Computed values

formula & space group & case & method & remark & result & measured \\
\hline
rutile VO2 & P42/mnm & (101) surface, 9.5 Å film & hybrid DFT (HSE06) & doubtful: the cells may be in different spin or electronic states, so their differences needn't come from the stated change & ionization potential 5.8 eV & - \\
RuIr$_{3}$Co & C2/m, no. 12 & - & DFT (r2SCAN) & doubtful & V/N 14 Å^3/atom & - \\
RhSbS$_{3}$ & P2$_{1}$/m, no. 11 & sheet, 2-layer-thick film & HSE06+D3(BJ) & - & electron affinity (EA) 4.5 eV & - \\
Ti$_{5}$Ge$_{3}$N & P6$_{3}$/mcm, no. 193 & neutral O$_{i}$, 36-site supercell, all Δμ = 0 relative to the elemental phases & DFT (r2SCAN) & - & E$_{f}$ -1.6 eV & - \\
Sc$_{2}$Ni$_{2}$Si & Immm, no. 71 & (100) facet, film 5.8 angstroms in thickness & SOGGA & - & density of states N(E) averaged over approximately E$_{F}$ ± 0.2 eV 0.822 states/eV per atom & - \\
ordered Mg$_{0.25}$Cd$_{0.25}$Zn$_{0.5}$O & P2/m, no. 10 & neutral V$_{O}$ (next to 1 Cd, 2 Mg and 3 Zn), cell size N$_{atoms}$ = 32 & GW (G0W0@PBEsol) & - & computed largest eigenvalue gap in the neighborhood of the Fermi level 1.999 eV; computed HOMO-LUMO energy gap ΔE$_{HL}$ 1.999 eV & - \\
SnGe$_{8}$C & Cm, no. 8 & In$_{Ge}$ (site 4 of 8), on 1 of 24 sublattice sites & optPBE-vdW & doubtful: it includes the strain energy of another functional's geometry & energy of substitution 0.7 eV & - \\
Cs$_{3}$SO$_{4}$F & P-43m, no. 215 & neutral V$_{O}$, cell size N$_{atoms}$ = 36 & DFT (r2SCAN) & - & average outward displacement of the defect's nearest neighbors -0.237 Å; maximum host-atom displacement 0.237 Å & - \\
Ti$_{2}$Ir$_{2}$Co$_{2}$ZnAl & P-4m2, no. 115 & neutral Zn$_{Ti}$ (site 1 of 2), cell size N$_{atoms}$ = 32 & DFT (PBEsol) & - & density of states N(E) averaged over approximately E$_{F}$ ± 0.4 eV 0.488 states/eV per atom; spin polarization near E$_{F}$ 17.52 %; M$_{tot}$ per cell 1.822 Bohr magnetons; largest local magnetic moment (spin contribution) 0.294 Bohr magnetons & - \\
h-yttrium indate & - & substitutional vanadium impurity at the indium site, on 1 of 6 sublattice sites & RS-DDH & - & computed largest eigenvalue gap in the neighborhood of the Fermi level 2.764 eV; computed HOMO-LUMO energy gap ΔE$_{HL}$ 2.764 eV; M$_{tot}$ per cell 2 Bohr magnetons; largest local magnetic moment (spin contribution) 1.633 Bohr magnetons & undoped YInO3 (P63cm): band gap 3.8 eV (powder, diffuse reflectance edge) \\
Ag$_{9}$ZnIn$_{2}$ & P4/mmm, no. 123 & - & hybrid DFT (HSE06) & - & density of states N(E) averaged over approximately E$_{F}$ ± 0.4 eV 0.256 states/eV per atom & - \\
K$_{2}$NaZnF$_{6}$ & - & (110) film, thickness ~9 Å, Cl replacing the outermost F atoms & PBEsol+D3(BJ) & - & E$_{vac}$ − E$_{F}$ 6.1 eV & - \\